When Ba3In2O6 [I4/mmm, tetragonal] (ε_[110] = -1%, uniaxial) is calculated with MS1, the computed band gap is 1.17 eV. Experimentally, unstrained Ba3In2O6 (tetragonal, I4/mmm) has a band gap of 2.8 eV (powder).